{"compound": "α-NaFeO2-type KBiSe₂", "method": "r2SCAN+rVV10", "cell volume per atom [Å^3/atom]": 30, "lab value": "volume = 30.22 Å³/atom (298 K, diffraction)"}